[SevenNet-l3i5 (machine-learned potential)] AlTaO4 (aluminum tantalate) (space group Cmc2_1): mean atomic volume = 12.2 A^3/atom [experiment: AlTaO4 (C2/m): volume 11.73 Å³/atom (diffraction)]
[PET-OMat-S (machine-learned potential)] Cu2ZnSiS4 (space group Pc), -0.5% uniaxial strain along [100]: mean atomic volume = 18.3 A^3/atom [experiment: unstrained Cu2ZnSiS4 (Pmn21): volume 18.26 Å³/atom (296 K, diffraction)]
[PET-OMat-S (machine-learned potential)] NbIr2Co (space group Amm2): mean atomic volume = 14.3 A^3/atom
[r2SCAN+D3(BJ)] ZrSn3S8 (space group Cm): mean atomic volume = 23.1 A^3/atom
[PBEsol] Pb2CdSnTe4 (space group P4/mmm), P4mm configuration, 57% heteroatomic pairs: mean atomic volume = 31.3 A^3/atom
[BEEF-vdW] C10H4Cl5NO2S (space group P-1), uniaxial strain ε = -3% along [001]: mean atomic volume = 16.7 A^3/atom [experiment: unstrained C10H4Cl5NO2S (P-1): volume 15.86 Å³/atom (294 K, diffraction)]
[HSE06] Cs2AgGeBr5Cl (space group I4mm): mean atomic volume = 32.1 A^3/atom
[r2SCAN+D3(BJ)] Mo2WVSe5Te3 (space group Pm), pressure: 3 GPa: mean atomic volume = 21.0 A^3/atom
[LDA] MgY2GaO (space group P4/mmm): mean atomic volume = 18.1 A^3/atom
[PBEsol+D3] Au2GaAsSe4 (space group I-4): mean atomic volume = 25.7 A^3/atom
[r²SCAN] BaSrZnBi2 (space group Cmc21): mean atomic volume = 35.8 A^3/atom
[r²SCAN] ScCu2Zn (space group Pm-3m): mean atomic volume = 14.7 A^3/atom
[PBEsol] Nb8Co4SnSb3 (space group Cm), (100) in-plane biaxial strain of -1.2%: mean atomic volume = 16.9 A^3/atom
[PBEsol] Bi6O8S (space group R-3): mean atomic volume = 17.4 A^3/atom
[r²SCAN] VSn2 (space group P6_222): mean atomic volume = 19.7 A^3/atom [experiment: VSn2 (Fddd): volume 20.24 Å³/atom (diffraction)]
[SevenNet-0 (machine-learned potential)] PdPt2Al4 (space group C2/m): mean atomic volume = 16.2 A^3/atom
[PBEsol] HfSn5N8 (space group R-3m): mean atomic volume = 13.2 A^3/atom
[r²SCAN] Pd2Pt6Si (space group Immm), uniaxial strain ε = -1.5% along [010]: mean atomic volume = 14.8 A^3/atom
[BEEF-vdW] BeCu2SiSe4 (space group Amm2): mean atomic volume = 20.7 A^3/atom
[PBEsol] Na2AlCoO4 (space group P2/m): mean atomic volume = 9.4 A^3/atom
[r²SCAN] Mg3AuAg2 (space group P4/mmm): mean atomic volume = 17.8 A^3/atom
[HSE12s] SrMgAg2In2 (space group P-3m1), (0001) in-plane biaxial strain of -0.5%: mean atomic volume = 25.2 A^3/atom
[PBEsol] Sc2Fe2CoAl (space group C2/m), (100) in-plane biaxial strain of +2%: mean atomic volume = 14.4 A^3/atom
[SevenNet-l3i5 (machine-learned potential)] CuZrF6 (copper(II) hexafluorozirconate) (space group P-1): mean atomic volume = 16.2 A^3/atom